Computed values

According to GFN1-xTB (tight binding), As2In3P (#44) has a GH of 17.44 GPa, an isotropic Young's modulus in the Voigt–Reuss–Hill (VRH) scheme of 47.51 GPa, a ν (Hill average) of 0.362, a hardness (Vickers, empirical estimate) of 2.634 GPa, a polycrystalline longitudinal elastic wave velocity vl of 3.908 km/s and a vt (polycrystal) of 1.817 km/s.

According to r2SCAN, LuNbO4 (P2/c) has a GH of 69.08 GPa, an isotropic Young's modulus in the Voigt–Reuss–Hill (VRH) scheme of 182.1 GPa, a ν (Hill average) of 0.318, a polycrystalline longitudinal elastic wave velocity vl of 5.760 km/s and a vt (polycrystal) of 2.976 km/s.

According to MACE-MPA-0 (machine-learned potential), NbCrAlC (P63mc) has a GH of 96.90 GPa, an isotropic Young's modulus in the Voigt–Reuss–Hill (VRH) scheme of 246.2 GPa, an elastic modulus C11 of 299.2 GPa, an elastic modulus C12 of 123.8 GPa, an elastic modulus C13 of 119.1 GPa and an elastic modulus C33 of 285.5 GPa.

According to MACE-MPA-0 (machine-learned potential), ZrTa5N6 (C2/m) has a GH of 80.18 GPa, an isotropic Young's modulus in the Voigt–Reuss–Hill (VRH) scheme of 220.0 GPa, a ν (Hill average) of 0.372, a polycrystalline longitudinal elastic wave velocity vl of 5.457 km/s, a vt (polycrystal) of 2.465 km/s and a Debye characteristic temperature from elastic data of 368.5 K.

At the r2SCAN level, GaN3Sc2 (#123) (on the lattice of Sc2AlN3) shows a GH of 168.3 GPa, an isotropic Young's modulus in the Voigt–Reuss–Hill (VRH) scheme of 410.3 GPa, an elastic modulus C11 of 476.0 GPa, an elastic modulus C12 of 93.90 GPa and an elastic modulus C13 of 150.1 GPa.

According to MACE-MPA-0 (machine-learned potential), Cr3Li2NbO8 (#166) (remark: not the ground state) has a GH of 44.25 GPa, an isotropic Young's modulus in the Voigt–Reuss–Hill (VRH) scheme of 116.3 GPa, an elastic modulus C11 of 167.8 GPa, an elastic modulus C12 of 75.75 GPa, an elastic modulus C13 of 63.37 GPa and an elastic modulus C33 of 195.6 GPa.

At the r2SCAN+D3(BJ) level, wurtzite indium antimonide shows a GH of 22.41 GPa, an isotropic Young's modulus in the Voigt–Reuss–Hill (VRH) scheme of 57.47 GPa, an elastic modulus C11 of 76.22 GPa, an elastic modulus C12 of 30.85 GPa and an elastic modulus C13 of 22.20 GPa. As measured, InSb (F-43m) has a shear modulus of 22.1 GPa (isotropic average of measured elastic constants). As measured, InSb (zincblende, F-43m) has a Young's modulus of 61.9 GPa (isotropic polycrystal average).

According to MACE-MPA-0 (machine-learned potential), GaN5Sc4 (#87) has a GH of 131.7 GPa, an isotropic Young's modulus in the Voigt–Reuss–Hill (VRH) scheme of 322.6 GPa, an elastic modulus C11 of 355.7 GPa, an elastic modulus C12 of 118.8 GPa, an elastic modulus C13 of 114.3 GPa and an elastic modulus C33 of 353.6 GPa.

At the PBEsol level, AlAs5BiGa5 (#156) (remark: doubtful) shows a GH of 24.41 GPa, an isotropic Young's modulus in the Voigt–Reuss–Hill (VRH) scheme of 64.84 GPa, an elastic modulus C11 of 94.01 GPa, an elastic modulus C12 of 64.57 GPa, an elastic modulus C13 of 28.01 GPa and an elastic modulus C33 of 136.2 GPa.

At the PET-OMat-S (machine-learned potential) level, Ge3Hf3N8 (#146) shows a GH of 27.92 GPa, an isotropic Young's modulus in the Voigt–Reuss–Hill (VRH) scheme of 78.78 GPa, an elastic modulus C11 of 176.0 GPa, an elastic modulus C12 of 103.1 GPa, an elastic modulus C13 of 143.9 GPa and an elastic modulus C33 of 257.4 GPa.

At the MACE-MPA-0 (machine-learned potential) level, Al2AsSb (P-4m2) shows a GH of 28.29 GPa, an isotropic Young's modulus in the Voigt–Reuss–Hill (VRH) scheme of 73.39 GPa, an elastic modulus C11 of 102.1 GPa, an elastic modulus C12 of 27.53 GPa, an elastic modulus C13 of 48.90 GPa and an elastic modulus C33 of 88.22 GPa.

According to SevenNet-l3i5 (machine-learned potential), Hg2SSe (#186) has a GH of 12.71 GPa, an isotropic Young's modulus in the Voigt–Reuss–Hill (VRH) scheme of 34.87 GPa, an elastic modulus C11 of 62.97 GPa, an elastic modulus C12 of 39.52 GPa, an elastic modulus C13 of 33.27 GPa and an elastic modulus C33 of 71.64 GPa.

According to SevenNet-0 (machine-learned potential), Al3GaO8Zn2 (#166) has a GH of 82.76 GPa, an isotropic Young's modulus in the Voigt–Reuss–Hill (VRH) scheme of 215.6 GPa, an elastic modulus C11 of 314.2 GPa, an elastic modulus C12 of 123.6 GPa, an elastic modulus C13 of 105.6 GPa and an elastic modulus C33 of 338.9 GPa.

At the PET-OMat-S (machine-learned potential) level, HfN5Ti3Zr (#44) shows a GH of 143.2 GPa and an isotropic Young's modulus in the Voigt–Reuss–Hill (VRH) scheme of 361.6 GPa.

According to PET-OMAD-S (machine-learned potential), h-scandium nitride (started as wurtzite) has a GH of 77.09 GPa, an isotropic Young's modulus in the Voigt–Reuss–Hill (VRH) scheme of 199.8 GPa, an energy relative to the rock-salt phase of 140.6 meV/atom and a ν (Hill average) of 0.296.

According to MACE-MPA-0 (machine-learned potential), zinc-blende GaAs (F-43m) has a GH of 33.23 GPa, an isotropic Young's modulus in the Voigt–Reuss–Hill (VRH) scheme of 85.10 GPa, an elastic modulus C11 of 92.04 GPa, an elastic modulus C12 of 50.93 GPa and an elastic modulus C44 of 45.85 GPa. When it is measured, the shear modulus is 47 GPa (polycrystal, 298 K), the Young's modulus is 116 GPa, the C11 is 118.77 GPa (β-ZnS type, single crystal, 298 K), the C12 is 54.8 GPa and the C44 is 59.4 GPa (at room temperature, on a single crystal).

At the PET-MAD-S 1.6 (machine-learned potential) level, NbMo (Imma) shows a GH of 59.41 GPa, an isotropic Young's modulus in the Voigt–Reuss–Hill (VRH) scheme of 157.6 GPa, a ν (Hill average) of 0.326, a polycrystalline longitudinal elastic wave velocity vl of 4.986 km/s, a vt (polycrystal) of 2.533 km/s and a Debye characteristic temperature from elastic data of 329.1 K. As measured, Nb0.5Mo0.5 (alloy, bcc, Im-3m) has a Debye temperature of 380 K (calorimetric).

According to PET-OMAD-S (machine-learned potential), AlGaN3Sc (#107) has a GH of 149.0 GPa, an isotropic Young's modulus in the Voigt–Reuss–Hill (VRH) scheme of 362.6 GPa, an elastic modulus C11 of 426.9 GPa, an elastic modulus C12 of 36.65 GPa, an elastic modulus C13 of 158.2 GPa and an elastic modulus C33 of 365.1 GPa.

At the SevenNet-l3i5 (machine-learned potential) level, Au3Li (#221) shows a GH of 19.86 GPa, an isotropic Young's modulus in the Voigt–Reuss–Hill (VRH) scheme of 55.82 GPa, an elastic modulus C11 of 123.1 GPa, an elastic modulus C12 of 85.78 GPa, an elastic modulus C44 of 20.70 GPa and a ν (Hill average) of 0.405.

At the MACE-MPA-0 (machine-learned potential) level, Ni3Pd2PtSi3 (#38) shows a GH of 60.76 GPa, an isotropic Young's modulus in the Voigt–Reuss–Hill (VRH) scheme of 164.0 GPa, a ν (Hill average) of 0.349, a polycrystalline longitudinal elastic wave velocity vl of 5.212 km/s, a vt (polycrystal) of 2.508 km/s and a Debye characteristic temperature from elastic data of 359.2 K.

At the PET-MAD-S 1.6 (machine-learned potential) level, As3In4Sb (#215) shows a GH of 22.58 GPa, an isotropic Young's modulus in the Voigt–Reuss–Hill (VRH) scheme of 59.11 GPa, an elastic modulus C11 of 70.66 GPa, an elastic modulus C12 of 42.09 GPa and an elastic modulus C44 of 30.68 GPa.

According to PET-OMat-S (machine-learned potential), PtRu4 (#164) has a GH of 111.2 GPa, an isotropic Young's modulus in the Voigt–Reuss–Hill (VRH) scheme of 294.6 GPa, an elastic modulus C11 of 496.3 GPa, an elastic modulus C12 of 179.1 GPa, an elastic modulus C13 of 166.6 GPa and an elastic modulus C33 of 507.2 GPa.

According to MACE-MPA-0 (machine-learned potential), C2NbTa (#123) has a GH of 199.2 GPa, an isotropic Young's modulus in the Voigt–Reuss–Hill (VRH) scheme of 504.9 GPa, an elastic modulus C11 of 617.5 GPa, an elastic modulus C12 of 288.1 GPa, an elastic modulus C13 of 185.2 GPa and an elastic modulus C33 of 707.6 GPa.

At the PBEsol level, wurtzite GaN (P63mc) shows a GH of 106.9 GPa, an isotropic Young's modulus in the Voigt–Reuss–Hill (VRH) scheme of 270.7 GPa, an elastic modulus C11 of 351.1 GPa, an elastic modulus C12 of 135.7 GPa and an elastic modulus C13 of 95.21 GPa. When it is measured, the shear modulus is 121 GPa (wurtzite, single crystal, indentation), the Young's modulus is 323 GPa (single crystal, 298 K), the C11 is 390 GPa (wurtzite, single crystal, bulk), the C12 is 145 GPa (298 K) and the C13 is 106 GPa (wurtzite).

At the LDA level, GePb3Se4 (#123) shows a GH of 35.71 GPa, an isotropic Young's modulus in the Voigt–Reuss–Hill (VRH) scheme of 89.61 GPa, an elastic modulus C11 of 108.9 GPa, an elastic modulus C12 of 66.03 GPa, an elastic modulus C13 of 10.95 GPa and an elastic modulus C33 of 154.2 GPa.

According to PET-OMat-S (machine-learned potential), Ag2SeTe (R-3m) has a GH of 17.22 GPa, an isotropic Young's modulus in the Voigt–Reuss–Hill (VRH) scheme of 47.43 GPa, an elastic modulus C11 of 83.82 GPa, an elastic modulus C12 of 47.48 GPa, an elastic modulus C13 of 59.35 GPa and an elastic modulus C33 of 82.12 GPa.

According to MACE-MPA-0 (machine-learned potential), RuNi2Co3 (P3m1) has a GH of 98.97 GPa, an isotropic Young's modulus in the Voigt–Reuss–Hill (VRH) scheme of 255.8 GPa, an elastic modulus C11 of 365.2 GPa, an elastic modulus C12 of 160.7 GPa, an elastic modulus C13 of 106.0 GPa and an elastic modulus C33 of 372.8 GPa.

At the MACE-MPA-0 (machine-learned potential) level, HfNbO8Si2 (#119) shows a GH of 88.90 GPa, an isotropic Young's modulus in the Voigt–Reuss–Hill (VRH) scheme of 232.8 GPa, an elastic modulus C11 of 346.1 GPa, an elastic modulus C12 of 77.47 GPa, an elastic modulus C13 of 143.3 GPa and an elastic modulus C33 of 449.4 GPa.

According to PET-OMat-S (machine-learned potential), CdZnTe2 (P3m1) has a GH of 16.55 GPa, an isotropic Young's modulus in the Voigt–Reuss–Hill (VRH) scheme of 43.25 GPa, an elastic modulus C11 of 58.83 GPa, an elastic modulus C12 of 28.90 GPa, an elastic modulus C13 of 21.22 GPa and an elastic modulus C33 of 75.86 GPa.

According to PET-OMat-S (machine-learned potential), GeN8Si4Sn (#6) has a GH of 78.02 GPa, an isotropic Young's modulus in the Voigt–Reuss–Hill (VRH) scheme of 205.6 GPa, a ν (Hill average) of 0.318, a hardness (Vickers, empirical estimate) of 11.78 GPa, a polycrystalline longitudinal elastic wave velocity vl of 8.408 km/s and a vt (polycrystal) of 4.345 km/s.

According to Stillinger-Weber (force field), wurtzite mercury telluride has a GH of 14.44 GPa, an isotropic Young's modulus in the Voigt–Reuss–Hill (VRH) scheme of 38.89 GPa, an elastic modulus C11 of 62.66 GPa, an elastic modulus C12 of 33.64 GPa, an elastic modulus C13 of 30.60 GPa and an elastic modulus C33 of 65.69 GPa. As measured, HgTe (F-43m) has a shear modulus of 14.6 GPa (290 K, Hill average from single-crystal stiffnesses) and a Young's modulus of 39.4 GPa (290 K, Hill average from single-crystal stiffnesses).

At the MACE-MPA-0 (machine-learned potential) level, beta-lead fluoride shows a GH of 24.51 GPa, an isotropic Young's modulus in the Voigt–Reuss–Hill (VRH) scheme of 65.08 GPa, an elastic modulus C11 of 101.5 GPa, an elastic modulus C12 of 43.81 GPa, an elastic modulus C44 of 21.97 GPa and a ν (Hill average) of 0.328. Experimentally, PbF2 (Fm-3m) has a shear modulus of 22.43 GPa (fluorite, single crystal, 298 K, Hill average of single-crystal constants, resonance), a Young's modulus of 60.6 GPa (β), a C11 of 88.8 GPa (fluorite, single crystal), a C12 of 46.63 GPa (cubic, single crystal, 298 K), a C44 of 24.54 GPa (cubic, single crystal, 300 K) and a Poisson's ratio of 0.333 (fluorite, single crystal, 300 K, Hill average of single-crystal constants, ultrasonic pulse).